trigonal Ga3 Li1 Na2 S3 Se3 (P31m) was studied in MACE-MPA-0 (machine-learned potential), where its polycrystalline shear modulus in the Voigt-Reuss-Hill approximation equals 15.88 GPa, its VRH Young's modulus equals 42.18 GPa, its highest zone-center phonon frequency of the computed cell equals 266.1 cm-1, its energy of mixing ΔE_mix (reference states: LiGaSSe and NaGaSSe, both in space group P3m1) equals 8.102 meV per atom, its ν (Hill average) equals 0.328 and its polycrystalline longitudinal sound velocity equals 3.877 km s⁻¹.
rhombohedral Cd1 S4 Te1 Zn4 (R3m) was studied in MACE-MPA-0 (machine-learned potential), where its polycrystalline shear modulus in the Voigt-Reuss-Hill approximation equals 21.79 GPa, its VRH Young's modulus equals 57.62 GPa, its elastic tensor component C11 equals 81.09 GPa, its elastic tensor component C12 equals 39.89 GPa, its elastic tensor component C13 equals 33.61 GPa and its elastic tensor component C33 equals 112.3 GPa.
Within SevenNet-0 (machine-learned potential), orthorhombic O8 Pb1 Sn3 (Cmmm) is found to have a polycrystalline shear modulus in the Voigt-Reuss-Hill approximation of 65.13 GPa and a VRH Young's modulus of 170.9 GPa.
Within PET-OMat-S+D3(BJ) (machine-learned potential), Al4SbAs2P (P-42m) is found to have a polycrystalline shear modulus in the Voigt-Reuss-Hill approximation of 36.30 GPa, a VRH Young's modulus of 93.05 GPa, a highest zone-center phonon frequency of the computed cell of 390.8 cm-1 and an energy of mixing ΔE_mix (reference states: Al4As3P and Al4Sb3P, both in space group P-43m) of 20.73 meV per atom.
MoWSi4 (P4/nmm) was studied in DFT (PBE), where its polycrystalline shear modulus in the Voigt-Reuss-Hill approximation equals 182.8 GPa, its VRH Young's modulus equals 425.9 GPa, its elastic tensor component C11 equals 400.4 GPa, its elastic tensor component C12 equals 118.6 GPa, its elastic tensor component C13 equals 90.77 GPa and its elastic tensor component C33 equals 508.7 GPa.
Within MACE-MPA-0 (machine-learned potential), In4P3Sb (I-42m) is found to have a polycrystalline shear modulus in the Voigt-Reuss-Hill approximation of 23.98 GPa, a VRH Young's modulus of 63.43 GPa, an elastic tensor component C11 of 79.64 GPa, an elastic tensor component C12 of 49.92 GPa, an elastic tensor component C13 of 49.44 GPa and an elastic tensor component C33 of 78.89 GPa.
Within PET-OMat-S (machine-learned potential), cubic nickel disilicide (Fm-3m) is found to have a polycrystalline shear modulus in the Voigt-Reuss-Hill approximation of 39.30 GPa, a VRH Young's modulus of 107.9 GPa, an elastic tensor component C11 of 179.5 GPa, an elastic tensor component C12 of 123.5 GPa and an elastic tensor component C44 of 49.30 GPa.
Within SevenNet-0 (machine-learned potential), triclinic Cu1 Na2 O8 W2 (P-1) is found to have a polycrystalline shear modulus in the Voigt-Reuss-Hill approximation of 25.97 GPa, a VRH Young's modulus of 67.47 GPa, a highest zone-center phonon frequency of the computed cell of 804.7 cm-1, a ν (Hill average) of 0.299, a polycrystalline longitudinal sound velocity of 3.882 km s⁻¹ and a polycrystalline transverse sound velocity of 2.079 km s⁻¹.
Within PET-MAD-S 1.6 (machine-learned potential), Al6P4SbAs (Cm) is found to have a polycrystalline shear modulus in the Voigt-Reuss-Hill approximation of 41.87 GPa, a VRH Young's modulus of 104.8 GPa, a highest zone-center phonon frequency of the computed cell of 429.2 cm-1 and an energy of mixing ΔE_mix (reference states: Al3P2As and Al3P2Sb, both in space group Imm2) of 8.707 meV per atom.
orthorhombic Al2 As1 In2 Sb3 (Cmm2) was studied in MACE-MPA-0 (machine-learned potential), where its polycrystalline shear modulus in the Voigt-Reuss-Hill approximation equals 21.36 GPa, its VRH Young's modulus equals 55.84 GPa, its energy of mixing ΔE_mix (reference states: In4Sb3As and Al4Sb3As, both in space group P-43m) equals 7.245 meV per atom, its ν (Hill average) equals 0.307, its Vickers hardness H_V from an empirical formula equals 3.226 GPa and its polycrystalline longitudinal sound velocity equals 3.986 km s⁻¹.
orthorhombic Ba1 O6 Pb1 Zr2 (Pmm2) was studied in BLYP, where its polycrystalline shear modulus in the Voigt-Reuss-Hill approximation equals 58.71 GPa and its VRH Young's modulus equals 149.9 GPa.
Within PET-MAD-S 1.6 (machine-learned potential), CsCl-type AlCo is found to have a polycrystalline shear modulus in the Voigt-Reuss-Hill approximation of 143.5 GPa, a VRH Young's modulus of 331.9 GPa, an elastic tensor component C11 of 321.3 GPa, an elastic tensor component C12 of 80.88 GPa, an elastic tensor component C44 of 161.5 GPa and a ν (Hill average) of 0.157. As measured, it has a Young's modulus of 294 GPa (B2).
trigonal ordered Sc0.5In0.5N (P3m1) was studied in r²SCAN+D3(BJ)-ATM, where its polycrystalline shear modulus in the Voigt-Reuss-Hill approximation equals 49.97 GPa, its VRH Young's modulus equals 134.4 GPa, its elastic tensor component C11 equals 234.2 GPa, its elastic tensor component C12 equals 128.9 GPa and its elastic tensor component C13 equals 111.3 GPa.
monoclinic La1 Nb2 O8 Y1 (C2) was studied in MACE-MPA-0+D3(BJ) (machine-learned potential), where its polycrystalline shear modulus in the Voigt-Reuss-Hill approximation equals 54.77 GPa and its VRH Young's modulus equals 144.1 GPa.
SnSi5C6 (P3m1) was studied in DFT (PBE), where its polycrystalline shear modulus in the Voigt-Reuss-Hill approximation equals 161.1 GPa, its VRH Young's modulus equals 377.2 GPa, its elastic tensor component C11 equals 423.3 GPa and its elastic tensor component C12 equals 93.89 GPa.
Within DFT (PBE), zinc-blende indium phosphide is found to have a polycrystalline shear modulus in the Voigt-Reuss-Hill approximation of 31.26 GPa, a VRH Young's modulus of 79.81 GPa, an elastic tensor component C11 of 86.94 GPa, an elastic tensor component C12 of 45.81 GPa, an elastic tensor component C44 of 41.40 GPa and a ν (Hill average) of 0.277. In experiments on it, the shear modulus is 36.5 GPa (zincblende, isotropic polycrystal average), the Young's modulus is 89 GPa, the C11 is 102.2 GPa (single crystal, 298 K), the C12 is 56 GPa, the C44 is 46 GPa and the Poisson's ratio is 0.36.
Within Stillinger-Weber (force field), trigonal Cd4 Hg2 S5 Se1 (P3m1) is found to have a polycrystalline shear modulus in the Voigt-Reuss-Hill approximation of 33.27 GPa, a VRH Young's modulus of 84.67 GPa, an elastic tensor component C11 of 109.8 GPa, an elastic tensor component C12 of 39.44 GPa, an elastic tensor component C13 of 36.58 GPa and an elastic tensor component C33 of 113.8 GPa.
Within DFT (PBEsol), Hf2SnSiO8 (I-4m2) is found to have a polycrystalline shear modulus in the Voigt-Reuss-Hill approximation of 68.58 GPa, a VRH Young's modulus of 185.8 GPa, a highest zone-center phonon frequency of the computed cell of 943.0 cm-1, a ν (Hill average) of 0.354, a polycrystalline longitudinal sound velocity of 6.411 km s⁻¹ and a polycrystalline transverse sound velocity of 3.046 km s⁻¹.
HfZrTi4N6 (Pm) was studied in MACE-MPA-0 (machine-learned potential), where its polycrystalline shear modulus in the Voigt-Reuss-Hill approximation equals 137.5 GPa, its VRH Young's modulus equals 348.9 GPa, its highest zone-center phonon frequency of the computed cell equals 610.6 cm-1, its energy of mixing ΔE_mix (reference states: ZrTi2N3 and HfTi2N3, both in space group P2/m) equals -2.227 meV per atom, its ν (Hill average) equals 0.269 and its polycrystalline longitudinal sound velocity equals 7.766 km s⁻¹.
MgZnO2 (P-4m2) was studied in DFT (r2SCAN), where its polycrystalline shear modulus in the Voigt-Reuss-Hill approximation equals 45.87 GPa, its VRH Young's modulus equals 123.8 GPa and its energy of mixing ΔE_mix (reference states: ZnO and MgO, both in space group F-43m) equals -10.95 meV per atom.
Within MEAM (force field), tetragonal Co5 Fe1 Mn2 (I4/mmm) is found to have a polycrystalline shear modulus in the Voigt-Reuss-Hill approximation of 45.98 GPa, a VRH Young's modulus of 127.9 GPa, a highest zone-center phonon frequency of the computed cell of 314.0 cm-1, a ν (Hill average) of 0.390, a polycrystalline longitudinal sound velocity of 5.511 km s⁻¹ and a polycrystalline transverse sound velocity of 2.337 km s⁻¹.
Within PET-OMAD-S (machine-learned potential), ZrSc3B2C4 (Amm2) is found to have a polycrystalline shear modulus in the Voigt-Reuss-Hill approximation of 75.61 GPa, a VRH Young's modulus of 194.3 GPa, a highest zone-center phonon frequency of the computed cell of 1307 cm-1, an energy of mixing ΔE_mix (reference states: Sc2BC2 and Zr2BC2, both in space group I4/mmm) of -7.432 meV per atom, a ν (Hill average) of 0.285 and a polycrystalline longitudinal sound velocity of 7.680 km s⁻¹.
Within DFT (PBEsol), monoclinic ordered Ge0.25Si0.75O2 (P2/m) is found to have a polycrystalline shear modulus in the Voigt-Reuss-Hill approximation of 185.7 GPa and a VRH Young's modulus of 454.9 GPa.
monoclinic Hf1 Nb2 O8 V1 (P2/m) was studied in PET-OMat-S (machine-learned potential), where its polycrystalline shear modulus in the Voigt-Reuss-Hill approximation equals 76.16 GPa, its VRH Young's modulus equals 199.7 GPa, its highest zone-center phonon frequency of the computed cell equals 755.2 cm-1, its ν (Hill average) equals 0.311, its polycrystalline longitudinal sound velocity equals 6.742 km s⁻¹ and its polycrystalline transverse sound velocity equals 3.528 km s⁻¹.